Calculated properties

crystal, symmetry, case, functional, mean atomic volume [Å3/atom], experiment
vanadium disilicide, "Fddd, No. 70", -, r²SCAN, 12.5, VSi2 (P6422): volume 12.82 Å³/atom (diffraction)
titanyl nitrate, "P-42_1c, No. 114", -, r²SCAN+rVV10, 11.8, -
AgTiO2, Cmc21, -, r²SCAN+U, 12.6, -
RuIrSe4, P21/c, -, r²SCAN+rVV10, 17.8, -
Ba2Mg3O5, "C2/m, No. 12", -, r²SCAN, 14.4, -
Ir3BSb, P21/m, -, r²SCAN+rVV10, 15.5, -
InC2, "P2_1/m, No. 11", -, r²SCAN+rVV10, 14.6, -
Li2NbV4Mo7N16, "Amm2, No. 38", -, r²SCAN, 9.7, -
NbVS3, P6322, -, r²SCAN+rVV10, 17.0, -
CaZr5C3, "C2/m, No. 12", -, r²SCAN, 18.3, -
SrCaMoTe4, "P2/m, No. 10", -, r²SCAN, 32.5, -
NaOsSb2, "P-1, No. 2", spin-unpolarized, r²SCAN, 23.6, -